crystal, symmetry, case, functional, remark, result, experimental value
monoclinic Ni₄HfCaSi₄, "C2/m, No. 12", uniaxial [100] strain of +1%, PBE, -, density of states within about 0.2 eV of the Fermi energy 0.631 states/eV per atom, -
tetragonal Cu₂Mg, "I4/mmm, No. 139", uniaxial [100] strain of -3%, WC, -, density of states within about 0.2 eV of the Fermi energy 0.311 states/eV per atom; Fermi velocity averaged over the Fermi surface 10.44 10⁵ m/s; uniaxial tensile stress (negative in compression) -1.154 GPa, -
monoclinic Sn₂Ge₂SeTe₃, "Cm, No. 8", uniaxial [001] strain of -0.75%, PBE, -, strain energy 0.194 meV atom⁻¹; uniaxial tensile stress (negative in compression) -0.230 GPa, -
LiCo3O6, C2/m, -1% biaxial strain in the (001) plane, vdW-DF-C09, -, maximum atom-resolved spin moment 0.534 μB; strain energy 2.519 meV atom⁻¹; mean in-plane stress (negative in compression) -4.253 GPa, -
orthorhombic Co₃Pd₂RuSi₃, "Amm2, No. 38", [001]–[100] shear strain: +2.25%, PBEsol, -, total magnetic moment per atom 0.2 μB per atom, -
monoclinic InAu, "Cm, No. 8", -, WC, -, calculated band-gap energy 0.0 eV, "InAu (phase not stated): band gap 0 eV (a metal, no gap)"
Hf2VTiSi4, Pm, -, PBEsol, -, density 7.710 g/cc; average nearest-neighbor distance ⟨dNN⟩ 2.496 Å; unit-cell parameter a 5.055 Å; b lattice parameter 3.679 Å; c lattice constant 6.579 Å; cell angle beta (conventional cell) 90.62 degrees, -
rhombohedral VNb₂HfC₄, "R3m, No. 160", "(0001) biaxial strain, ε = -0.5%", PBE, -, unit-cell parameter a 3.135 Å; c lattice constant 30.81 Å; density 8.800 g/cc; average nearest-neighbor distance ⟨dNN⟩ 2.201 Å; minimum first-shell distance around Nb 2.222 Å; largest Nb–ligand distance in the first coordination shell 2.237 Å, -
AgS3, Im-3m, -, PET-OMat-S (machine-learned potential), without LO-TO splitting, highest optical phonon frequency at Γ 239 1/cm, -
hexagonal Ca₄RbAsO₃, "P-6m2, No. 187", uniaxial [0001] strain of -0.8%, PET-OMat-S (machine-learned potential), -, volume 25 Å³/atom, -
fluorite CdF₂, -, "(111) biaxial strain, ε = +2%", PW91, -, calculated minimum direct band gap 3.294 eV, unstrained CdF2 (Fm-3m): smallest direct gap 8.7 eV
trigonal W₃Ti₂NbN₆, "P3m1, No. 156", under 5 GPa pressure, r2SCAN, -, change in cell volume -1.401 %, -
tetragonal InAl, "P4/mmm, No. 123", -, PET-OMat-S (machine-learned potential), doubtful: it relaxed to a cell whose proportions differ from the given one's by over 8%, volume 22 Å³/atom, -
trigonal ZnMgO₂, "P-3m1, No. 164", uniaxial [11-20] strain of +1.2%, PBEsol, -, calculated band-gap energy 1.9 eV, Mg0.5Zn0.5O (alloy): band gap 4.5 eV (film)
rhombohedral V₃CoBaO₈, "R-3m, No. 166", -, PBE+U, -, unit-cell parameter a 5.936 Å; c lattice constant 19.39 Å, -
hexagonal MoWS₄, "P-6m2, No. 187", -, HSE06, -, calculated band-gap energy 1.4 eV, "MoWS4 (alloy, P63/mmc): band gap 1.4 eV (photoluminescence at ambient conditions)"
Bi₂PbSe₄, -, "2D sheet, uniaxial strain of +3% in the sheet plane, transverse to the shortest primitive vector", SCAN, -, hole eff. mass (directional harmonic avg.) 0.741 m0; strain energy 4.859 meV atom⁻¹; 2D uniaxial stress σ (positive in tension) 2.450 N/m, -
BaHgO2, R-3m, +0.8% uniaxial strain along [1-100], LDA, -, strain energy 0.162 meV atom⁻¹; uniaxial tensile stress (negative in compression) 0.305 GPa, -
hexagonal TlFe₃Se₃, "P6₃/m, No. 176", -, PW91, -, density of states within about 0.4 eV of the Fermi energy 0.580 states/eV per atom; spin polarization near EF 40.08 %; maximum atom-resolved spin moment 2.011 μB, -
CaH₂O₂, -, "2D sheet, both in-plane lattice constants changed by +3%", r2SCAN, -, CBM depth below vacuum 0.8 eV, -
orthorhombic TiNbO₄, "Pmn2₁, No. 31", -, r2SCAN, -, formation energy -3.1 eV/atom, -
TiMoN, C2, -, SevenNet-l3i5 (machine-learned potential), -, volume 12 Å³/atom, -
In4Se3S, P3m1, -1% biaxial strain in the (0001) plane, LDA, -, volume 27 Å³/atom, -
Ba2ZrTiO6, Pmm2, +1.5% uniaxial strain along [001], r2SCAN, -, conduction-band effective mass 0.83 m0, -
hexagonal MoNbS₂Se₂, "P-6m2, No. 187", -, PBE+D3(BJ), -, density of states within about 0.2 eV of the Fermi energy 0.471 states/eV per atom, -
ReMoS₃Se, -, "2D sheet, uniaxially strained by +1.5% along a shortest lattice vector, transverse dimensions unchanged", PBEsol, doubtful, E_vac − EF 4.6 eV, -
tetragonal HfSiSe, "P4/nmm, No. 129", "(001) biaxial strain, ε = +1%", PBEsol, -, lowest zone-center optical phonon frequency (negative if imaginary) 92.39 1/cm, -
rhombohedral Fe₂YLaO₆, "R32, No. 155", -, MACE-MPA-0 (machine-learned potential), without LO-TO splitting, highest optical phonon frequency at Γ 553 1/cm, -
cubic RbCl, "Pm-3m, No. 221", "(110) biaxial strain, ε = -1%", PBEsol, doubtful, hole eff. mass (directional harmonic avg.) 1.348 m0, -
Na2Al2SiAs, P4mm, -, PBE, -, volume 22 Å³/atom, -
trigonal Cd₄Se₃Te, "P3m1, No. 156", "[0001] axis strained by +3%, remaining dimensions unchanged", PBEsol, without LO-TO splitting, highest optical phonon frequency at Γ 183 1/cm, -
cubic PdCo₃Fe₄, "Im-3m, No. 229", lattice parameters set to Fe₄Co₃Ni values, LDA, -, total magnetic moment per atom 2.0 μB per atom, -